{"formula": "chalcopyrite CuTlTe₂", "case": "cell parameters taken from CuInTe₂", "xc": "SOGGA", "calculated band gap [eV]": 0.00, "experimental value": "unstrained CuTlTe2 (phase not stated): band gap = 0.9 eV"}
{"formula": "FrOsF₆", "sg": "#148", "xc": "HSE06", "lowest optical phonon at the zone centre (negative if imaginary) [cm⁻¹]": 22.94}
{"formula": "Zr₄Ge₂CN", "sg": "#164", "case": "cell parameters taken from Zr₄Sn₂CN", "xc": "PBEsol", "density of states within about 0.2 eV of the Fermi level [states/eV per atom]": 0.393}
{"formula": "Ta₂Ru₂IrCo₃", "sg": "#12", "xc": "HSE06", "density of states within about 0.2 eV of the Fermi level [states/eV per atom]": 0.532, "shear modulus (Hill average) [GPa]": 161.2, "Young's modulus (Hill average) [GPa]": 409.5, "Poisson's ratio (Hill average)": 0.270, "longitudinal speed of sound in a polycrystal [km/s]": 5.905, "transverse speed of sound in a polycrystal [km/s]": 3.313}
{"formula": "Hf₃WO₈", "sg": "#71", "xc": "r2SCAN", "remark": "without LO-TO splitting", "highest zone-center phonon [cm⁻¹]": 781}
{"formula": "W5AlN6", "sg": "P3m1", "xc": "HSE06", "formation energy [eV per atom]": -0.17}
{"formula": "TiCuAl", "sg": "#129", "case": "cell parameters taken from VCuAl", "xc": "r2SCAN-L", "density of states within about 0.2 eV of the Fermi level [states/eV per atom]": 0.758}
{"formula": "CdHg₅S₂Se₄", "sg": "#1", "xc": "HSE06", "energy of mixing from Cd3SSe2 and Hg3SSe2 in the Cc structure [meV/atom]": -2.482}
{"formula": "Rh₂Sn₃Si", "sg": "#42", "xc": "PBEsol", "remark": "without LO-TO splitting", "highest zone-center phonon [cm⁻¹]": 254}
{"formula": "HfSnSSe3", "sg": "Cm", "xc": "rVV10", "remark": "doubtful: it relaxed to a cell whose proportions differ from the given one's by over 8%; without LO-TO splitting", "highest zone-center phonon [cm⁻¹]": 278}
{"formula": "RbClF", "sg": "#139", "case": "cell parameters taken from KClF", "xc": "TASK", "calculated smallest direct gap [eV]": 4.031}
{"formula": "hexagonal La2O3", "sg": "P-3m1", "case": "+0.75% uniaxial strain along [1-100]", "xc": "PBEsol", "lowest optical phonon at the zone centre (negative if imaginary) [cm⁻¹]": 103.3, "mean electronic relative permittivity": 4.889, "long-wavelength refractive index (mean over directions)": 2.211, "experimental value": "unstrained La2O3 (P-3m1): electronic permittivity = 4 (refractive index squared), refractive index = 2.03 (at 589 nm, only one index listed)"}
{"formula": "Cd₂Al₂Se₅", "sg": "#164", "xc": "rVV10", "bulk modulus [GPa]": 40}
{"formula": "Sc₃In₂GaN₆", "sg": "#38", "xc": "PBEsol", "remark": "doubtful", "mean electronic relative permittivity": 10.09, "long-wavelength refractive index (mean over directions)": 3.177}
{"formula": "SrSF₆", "sg": "#12", "xc": "PBEsol", "electron effective mass [electron masses]": 1.32}
{"formula": "SrCa₂SnO", "sg": "#123", "xc": "HSE06", "volume [Å³ per atom]": 24.1}
{"formula": "KLiMg₃O₄", "sg": "#8", "xc": "LDA", "calculated band gap [eV]": 3.40}
{"formula": "zinc-blende gallium nitride", "sg": "#216", "case": "-1% (110) biaxial strain", "xc": "r2SCAN", "density [g/cm³]": 6.166, "mean distance to the nearest neighbour [Å]": 1.938, "shortest distance from Ga to its first shell of neighbours [Å]": 1.938, "longest distance from Ga to its first shell of neighbours [Å]": 1.946, "strain normal to the (110) plane [%]": 0.564, "experimental value": "unstrained GaN (zincblende, F-43m): density = 6.095 g/cm³"}
{"formula": "rhombohedral potassium niobate", "case": "+2% (112̄0) biaxial strain", "xc": "r2SCAN+D3(BJ)", "calculated smallest direct gap [eV]": 3.615}
{"formula": "Ba2ZnCuP2", "sg": "P-6m2", "xc": "PET-OMat-S (machine-learned potential)", "formation energy [eV per atom]": -0.70}
{"formula": "InAlPSb", "sg": "#25", "xc": "r2SCAN", "longest distance from Al to its first shell of neighbours [Å]": 2.640}
{"formula": "La₃Sb₂Te", "sg": "#164", "xc": "PBEsol", "formation energy [eV per atom]": -1.40}
{"formula": "orthorhombic beryllium silicon nitride", "case": "-1.6% (001) biaxial strain", "xc": "r2SCAN", "lattice constant a [Å]": 4.891, "lattice constant b [Å]": 5.650, "lattice constant c [Å]": 4.694, "density [g/cm³]": 3.334, "mean distance to the nearest neighbour [Å]": 1.725, "shortest distance from Be to its first shell of neighbours [Å]": 1.734, "experimental value": "BeSiN2 (Pna21): a = 4.977, b = 5.747, c = 4.674 Å (diffraction, on the paper's own axes); unstrained BeSiN2 (Pna21): density = 3.24 g/cm³ (298 K, X-ray)"}
{"formula": "Ge₂O₃", "sg": "#14", "xc": "MACE-MPA-0 (machine-learned potential)", "volume [Å³ per atom]": 11.6}